Calculations on VFeCoGe in F-43m, no. 216 (keeping the VFeCoSi lattice) with PBEsol+SOC yield a magnetic moment of 0.48 μB per atom. Measurements on unstrained VFeCoGe (alloy, Im-3m) find a saturation moment per atom of 0.4481 μB (100 K, magnetization isotherm to 3 T).
With PBEsol, we obtain for Al2AsSb in I-42d, no. 122 a hole effective mass (harmonic mean over directions) of 0.230 m0, an arithmetic mean of the Voigt and Reuss shear moduli of 33.40 GPa, a Young's modulus (Voigt–Reuss–Hill average) of 84.99 GPa, a C11 of 92.88 GPa and a C12 of 46.77 GPa.
Calculations on Ni2Ga2Al in P-3m1, no. 164 (ε_biax = +1% in the (0001) plane) with HSE12 (remark: doubtful) yield an E_strained − E_unstrained of 2.650 meV per atom.
With r2SCAN, we obtain for In5AlAs6 in P-4m2, no. 115 (remark: without LO-TO splitting) a highest-frequency Γ mode without LO–TO splitting of 346 cm⁻¹.
With rMS-RPBEl, we obtain for ZnSc4Zr in P4/mmm a cell volume per atom of 23.1 Å³/atom.
Calculations on CsGaTe2 in C2, no. 5 with PBEsol yield a cell volume per atom of 45.6 Å³/atom. Experimentally, CsGaTe2 (C2/c) has a volume of 38.40 Å³/atom (diffraction).
With optB88-vdW, we obtain for Ca3Li2Al in P4/mmm, no. 123 (remark: doubtful: it includes the strain energy of another functional's geometry) an E_f of -0.10 eV atom⁻¹.
With HSE12s, we obtain for wolframite-type NiMoO4 (ε_biax = -2% in the (010) plane) (remark: not the ground state) a cell volume per atom of 10.3 Å³/atom.
With HSE06+D3(BJ), we obtain for Al2SeSH2 in P1, no. 1 (remark: doubtful: the cell isn't fully relaxed) a computed band-gap energy of 2.65 eV.
With GFN1-xTB (tight binding), we obtain for SiSn in Imm2 (at 1 GPa) a cell volume per atom of 28.2 Å³/atom.
With DD-RSH-CAM, we obtain for KRbLi2S2 in P4mm a computed band-gap energy of 4.90 eV.
Calculations on NaCaAs in F-43m, no. 216 with HSE06 yield a computed band-gap energy of 2.34 eV.
With LDA, we obtain for Sc2Ni2Ge in Immm a cell volume per atom of 14.7 Å³/atom.
With GAM, we obtain for Ga2S3 in I41md, no. 109 (remark: doubtful: it includes the strain energy of another functional's geometry) an E_f of -0.61 eV atom⁻¹. In the lab, Ga2S3 (Cc) shows a formation enthalpy of -516 kJ/mol (298 K, thermochemical tables).
Calculations on Ca2Pt3Si in R-3m, no. 166 with vdW-DF2 yield an E_f of -1.05 eV atom⁻¹.
With PBEsol+D3, we obtain for LiCa2AgBr6 in R3, no. 146 a cell volume per atom of 26.8 Å³/atom.
With SevenNet-0 (machine-learned potential), we obtain for B20 RuGe in P213, no. 198 (-0.5% [110] uniaxial strain) a cell volume per atom of 14.7 Å³/atom.
Calculations on MgNbI4 in R-3m, no. 166 with r2SCAN+D3(BJ) yield an E_f of -0.93 eV atom⁻¹.
Calculations on LaYPd2 in Amm2, no. 38 with PBEsol yield a density of states within about 0.2 eV of the Fermi energy of 0.657 states/eV per atom, an average Fermi velocity of 4.426 10⁵ m/s, an arithmetic mean of the Voigt and Reuss shear moduli of 25.76 GPa, a Young's modulus (Voigt–Reuss–Hill average) of 70.04 GPa, a polarization-averaged intraband plasma energy of 4.227 eV and a ρ_0λ averaged over transport directions of 14.08 10⁻¹⁶ Ω m².
Calculations on Zn2SSe in P3m1 (+1.5% uniaxial strain along [0001]) with HSE06 yield a computed min. direct gap of 2.580 eV.
Calculations on ScTaAg in P4/nmm, no. 129 with r2SCAN yield an electrical resistivity at 300 K of 22.1 μΩ-cm.
With LDA, we obtain for Ir2Al2Ge in P-3m1, no. 164 a density of states within about 0.2 eV of the Fermi energy of 0.397 states/eV per atom.
With HSE06, we obtain for SrCaNI in P-3m1 (-0.5% biaxial strain in the (0001) plane) a computed band-gap energy of 3.08 eV.
Calculations on In4S4TeSe in Imm2 with LDA yield a cell volume per atom of 29.3 Å³/atom.
Calculations on In2GaAsSb2 in P3m1 with SG4 yield a wavenumber of the lowest-lying optical phonon at the Brillouin zone centre (negative if imaginary) of 23.19 cm⁻¹.
Calculations on Ca2Al2Se5 in P-3m1, no. 164 with rVV10 yield a wavenumber of the lowest-lying optical phonon at the Brillouin zone centre (negative if imaginary) of 37.18 cm⁻¹.
Calculations on HfZrMoNi in P4mm, no. 99 with HSE06 yield a density of states within about 0.2 eV of the Fermi energy of 0.626 states/eV per atom and an average Fermi velocity of 4.207 10⁵ m/s.
With HSE06, we obtain for Mn3PtN in P-4m2, no. 115 a magnetic moment of 0.00 μB per atom.
With PET-OMAD-S+D3(BJ) (machine-learned potential), we obtain for AgIn3Sb2Te2 in P-4m2, no. 115 an arithmetic mean of the Voigt and Reuss shear moduli of 18.79 GPa, a Young's modulus (Voigt–Reuss–Hill average) of 49.84 GPa, a C11 of 78.26 GPa, a C12 of 26.74 GPa, a C13 of 39.70 GPa and a C33 of 61.25 GPa.
Calculations on InAl3Ga2N6 in Cm, no. 8 (ε_biax = +1.5% in the (001) plane) with LDA yield a computed band-gap energy of 2.24 eV.
Calculations on CaB2ZrS3O3 in P1, no. 1 with PBEsol yield an incompressibility of 70 GPa.
Calculations on Sr2AgSi in Amm2, no. 38 with PBEsol yield an incompressibility of 37 GPa.